DFT results

Task: estimate the r²SCAN+rVV10 result for Na2MoO4 (Pnma).
Answer: mean atomic volume 14.9 A^3/atom
As measured, Na2MoO4 (Fd-3m) has a volume of 13.50 Å³/atom (298 K, diffraction).

Task: estimate the r2SCAN result for AsB5N4Zr8 (P63/mmc, hexagonal).
Answer: shear modulus μ 150 GPa and E-modulus 367 GPa